Simulation summary

uranium tungsten boride (UWB4) [Cmmm] | DFT (r2SCAN) | formation enthalpy: -0.5 eV atom⁻¹
Mg-doped InP (5×10¹³ cm⁻³) under +0.6% strain | VASP (r2SCAN) | E_b: 31.6 meV | r_rms: 3.12 nm | carrier freeze-out temperature: 44.7 K
Na2Si4O9 (sodium tetrasilicate) [P1] | DFT (r2SCAN) | formation enthalpy: -2.8 eV atom⁻¹
Zn2NF (zinc nitride fluoride) [Pna21] | an optimally tuned hybrid (PBE-based, with a spin-orbit correction) | offset of the lowest direct gap above the band gap, calculated with the optimally tuned hybrid: 0.09 eV
Al-doped 4H-SiC (N_Al = 10^18 cm⁻³, T_growth = 1600 °C, anion share = 1) | HSE06 defect energies with PBEsol corrections in mass action (remark: an upper limit) | decimal logarithm of the compensation charge density in cm⁻³: 12
thenardite (disodium sulfate) [Fddd] | DFT (r2SCAN) | volume: 12 Å3/atom [experimental value: volume = 12.67 Å³/atom (diffraction)]
La2MgNi2 [P4/mbm] | DFT (r2SCAN) | formation enthalpy: -0.2 eV atom⁻¹
radium iridium silicide (RaIr2Si2) [I4/mmm] | DFT (r2SCAN) | volume: 22 Å3/atom
BaBr2 (barium dibromide) [Pbca] | r2SCAN+U ΔSCF, scaled to measurement | est. lowest Eu(II) 4f-to-5d transition energy in absorption: 3.24 eV
hcp elemental cadmium, (10-10) surface | r2SCAN+rVV10 | E_surf: 0.8 J m-2 [experimental value: Cd (phase not stated): mean surface energy = 0.675 J/m² (563 to 573 K)]
AlSbO4 (aluminium antimonate) [Cmmm] | r2SCAN+rVV10 | net spin moment: 0.0 μB per atom
sodium palladium germanide (Na2Pd3Ge) [R-3m] | r2SCAN+rVV10 | volume: 17 Å3/atom
thorium iridium silicide (ThIrSi3) [I4mm], (100) surface | r2SCAN+rVV10 | E_surf: 1.6 J m-2
3R-molybdenum(IV) selenide | r2SCAN+rVV10 | barrier height for layer gliding: 1.71 meV/Å² | sliding energy barrier (higher value if there are two interlayer gaps): 1.71 meV/Å²
LaZnSn intermetallic [P63/mmc] | DFT (PBEsol) | formation enthalpy: -0.6 eV atom⁻¹
rocksalt lanthanum monoselenide | DFT (PBE) | formation enthalpy: -2.0 eV atom⁻¹ [experimental value: formation enthalpy = -405 kJ/mol (cubic, 298 K)]
TlSe-type thallium indium selenide | r2SCAN+rVV10 | volumetric mass density: 7.11 g cm⁻³ | decomposition energy ΔE_d (compound minus competing phases): -41 meV atom⁻¹ | cohesive energy: 3.27 eV atom⁻¹ [experimental value: density = 7.18 g/cm³ (tetragonal, single crystal, 293 K)]
Y2RhPt intermetallic [Fm-3m] | DFT (r2SCAN) | volume: 21 Å3/atom
rubidium yttrium sulfide (RbYS2) [P-3m1] | r2SCAN+rVV10 | volumetric mass density: 3.63 g cm⁻³ | decomposition energy ΔE_d (compound minus competing phases): 45 meV atom⁻¹ | cohesive energy: 4.97 eV atom⁻¹
TbNi2P2 [I4/mmm] | DFT (r2SCAN) | formation enthalpy: -1.1 eV atom⁻¹
beryllium-doped AlSb with a dopant concentration of 10^20.4 cm⁻³, grown at 850 °C and anion share 0.65 | HSE (33% exact exchange) defect energies in mass action | log10 of the hole concentration in cm⁻³: 20.32 | chemical-potential supersaturation: 0.452 eV
cesium palladium hydride (Cs3PdH5) [P4/mbm] | DFT (r2SCAN) | calculated direct band gap: 2.72 eV
cadmium-doped GaSe with a dopant concentration of 10^18.2 cm⁻³, grown at 900 °C and anion share 1 | VASP (PBEsol) | log10 of the hole concentration in cm⁻³: 17.98 | acceptor ionisation energy: 0.0635 eV | chemical-potential supersaturation: -0.0584 eV
InCl (indium monochloride) [Cm] | DFT (r2SCAN) | formation enthalpy: -0.9 eV atom⁻¹ [experimental value: InCl (P213): formation enthalpy = -186.2 kJ/mol (298.15 K)]
layer of Al3GaAsSb3 on +0.45%-strained In2PAs, starting with the anion plane | Our DFT code (r2SCAN) (remark: positive if it keeps its carrier in the second material) | ΔE_v: -0.367 eV | conduction band edge offset: 0.375 eV
Pt2GaSn2 intermetallic [P-3m1] | DFT (r2SCAN) | net spin moment: 0.0 μB per atom
magnesium molybdenum oxide (MgMoO3) [P-1], (102) surface | DFT (r2SCAN) | E_surf: 1.4 J m-2
LiLu2Pt [Fm-3m] | DFT (r2SCAN) | formation enthalpy: -0.8 eV atom⁻¹
yttrium uranium silicide (YUSi) [P4/nmm] | DFT (r2SCAN) | volumetric mass density: 8.74 g cm⁻³ | cohesive energy: 5.27 eV atom⁻¹ | DOS(E_F): 0.818 per eV per atom
spinel CdSc2S4 | r2SCAN+rVV10 | volume: 22 Å3/atom
BaAl3 [Cmcm], interstitial H | DFT (r2SCAN) | binding energy E_b of one inserted H atom: 0.56 eV | volume occupied by a single inserted H atom: -1.9 Å3 | net cell magnetic moment change ΔM for one added H atom: 0.70 μ_B
indium aluminum sulfide (InAlS3) [Cc] | DFT (r2SCAN) | compression modulus: 27 GPa